{"formula": "ordered Ga₀.₅Al₀.₅Te", "sg": "P3m1", "xc": "PBE+D3(BJ)", "remark": "without LO-TO splitting", "highest zone-center phonon [cm⁻¹]": 389}
{"formula": "W₂TaTi", "sg": "Cmm2", "xc": "DFT-PBE", "remark": "without LO-TO splitting", "highest zone-center phonon [cm⁻¹]": 218}
{"formula": "ordered TaW₁.₅Mo₀.₅", "sg": "Cmm2", "xc": "PET-OMat-S (machine-learned potential)", "remark": "without LO-TO splitting", "highest zone-center phonon [cm⁻¹]": 221}
{"formula": "Sn3SSe5", "sg": "R3", "xc": "PET-OMat-S+D3(BJ) (machine-learned potential)", "remark": "without LO-TO splitting", "highest zone-center phonon [cm⁻¹]": 279}
{"formula": "ZnNiZr₂Ge₂", "sg": "Immm", "xc": "SevenNet-l3i5 (machine-learned potential)", "remark": "without LO-TO splitting", "highest zone-center phonon [cm⁻¹]": 269}
{"formula": "AgCoAs₄", "sg": "R3̄m", "xc": "MACE-MPA-0 (machine-learned potential)", "remark": "without LO-TO splitting", "highest zone-center phonon [cm⁻¹]": 177}
{"formula": "ordered In₀.₅Ga₀.₅S", "sg": "R3m", "xc": "rev-vdW-DF2", "remark": "without LO-TO splitting", "highest zone-center phonon [cm⁻¹]": 318}
{"formula": "NbInP₂Br₂", "sg": "Pm", "xc": "SevenNet-0+D3(BJ) (machine-learned potential)", "remark": "without LO-TO splitting", "highest zone-center phonon [cm⁻¹]": 381}
{"formula": "AgYF₄", "sg": "R3̄m", "xc": "SevenNet-l3i5 (machine-learned potential)", "remark": "without LO-TO splitting", "highest zone-center phonon [cm⁻¹]": 421}
{"formula": "Pt2GeSi", "sg": "P21/m", "xc": "PET-OMAD-S (machine-learned potential)", "remark": "without LO-TO splitting", "highest zone-center phonon [cm⁻¹]": 380}
{"formula": "Sn₂Cr", "sg": "P6₄22", "xc": "SevenNet-0 (machine-learned potential)", "remark": "without LO-TO splitting", "highest zone-center phonon [cm⁻¹]": 138}
{"formula": "BiScSb₂Te₆", "sg": "Cm", "xc": "PET-OMAD-S+D3(BJ) (machine-learned potential)", "remark": "without LO-TO splitting", "highest zone-center phonon [cm⁻¹]": 224}
{"formula": "ordered ZnS₀.₈Se₀.₂", "sg": "Cm", "xc": "DFT-PBEsol", "remark": "without LO-TO splitting", "highest zone-center phonon [cm⁻¹]": 333}
{"formula": "CdLi₄P₂", "sg": "R3̄m", "xc": "BLYP", "remark": "without LO-TO splitting", "highest zone-center phonon [cm⁻¹]": 405}
{"formula": "CuZrHf", "sg": "I4mm", "xc": "DFT-PBEsol", "remark": "without LO-TO splitting", "highest zone-center phonon [cm⁻¹]": 192}
{"formula": "CuCo", "sg": "P6̄m2", "xc": "DFT-PBEsol", "remark": "without LO-TO splitting", "highest zone-center phonon [cm⁻¹]": 277}
{"formula": "ZrHf₂S₃Se₃", "sg": "Cm", "xc": "PBE+D3(BJ)", "remark": "without LO-TO splitting", "highest zone-center phonon [cm⁻¹]": 310}
{"formula": "carbon", "sg": "R3̄m", "experiment": "C (diamond, Fd-3m): highest zone-centre phonon 1332 cm⁻¹ (single crystal, Raman)", "xc": "DFT (LDA)", "remark": "without LO-TO splitting", "highest zone-center phonon [cm⁻¹]": 1616}
{"formula": "iron palladium", "sg": "R3̄m", "xc": "MEAM (force field)", "remark": "without LO-TO splitting", "highest zone-center phonon [cm⁻¹]": 172}
{"formula": "Al₂Ga₂SiO₈", "sg": "C2/m", "xc": "DFT-PBE", "remark": "without LO-TO splitting", "highest zone-center phonon [cm⁻¹]": 842}
{"formula": "BiSbSTe₂", "sg": "R3m", "xc": "PET-MAD-S 1.6+D3(BJ) (machine-learned potential)", "remark": "without LO-TO splitting", "highest zone-center phonon [cm⁻¹]": 223}
{"formula": "Sn2GeSeTe2", "sg": "P3m1", "xc": "DFT-PBEsol", "remark": "without LO-TO splitting", "highest zone-center phonon [cm⁻¹]": 157}
{"formula": "MgSiO3", "sg": "R3c", "experiment": "MgSiO3 (R-3): highest zone-centre phonon 802 cm⁻¹ (powder, 293 K, Raman spectroscopy)", "xc": "rigid-ion Morse (force field)", "remark": "without LO-TO splitting", "highest zone-center phonon [cm⁻¹]": 950}
{"formula": "ordered TiSi₀.₅Ge₀.₅", "sg": "C2/m", "xc": "DFT-PBE", "remark": "without LO-TO splitting", "highest zone-center phonon [cm⁻¹]": 364}
{"formula": "CrAu3", "sg": "Pm-3m", "xc": "SevenNet-0 (machine-learned potential)", "remark": "without LO-TO splitting", "highest zone-center phonon [cm⁻¹]": 104}
{"formula": "ordered HgS₀.₅Se₀.₅", "sg": "P6₃mc", "xc": "PET-MAD-S 1.6 (machine-learned potential)", "remark": "without LO-TO splitting", "highest zone-center phonon [cm⁻¹]": 246}
{"formula": "ordered MgCl₀.₅Br₁.₅", "sg": "P2/m", "xc": "SevenNet-0+D3(BJ) (machine-learned potential)", "remark": "without LO-TO splitting", "highest zone-center phonon [cm⁻¹]": 294}
{"formula": "magnesium germanium nitride", "sg": "P3m1", "xc": "PET-OMat-S (machine-learned potential)", "remark": "without LO-TO splitting", "highest zone-center phonon [cm⁻¹]": 788}
{"formula": "PtAgCuZn", "sg": "Pmm2", "xc": "DFT-PBEsol", "remark": "without LO-TO splitting", "highest zone-center phonon [cm⁻¹]": 203}
{"formula": "NiFeS₄", "sg": "P2/m", "xc": "DFT (LDA)", "remark": "without LO-TO splitting", "highest zone-center phonon [cm⁻¹]": 433}
{"formula": "PbCdTe2", "sg": "R-3m", "xc": "PET-OMat-S (machine-learned potential)", "remark": "without LO-TO splitting", "highest zone-center phonon [cm⁻¹]": 107}
{"formula": "Fe₅Mn", "sg": "P2/m", "xc": "MACE-MPA-0 (machine-learned potential)", "remark": "without LO-TO splitting", "highest zone-center phonon [cm⁻¹]": 236}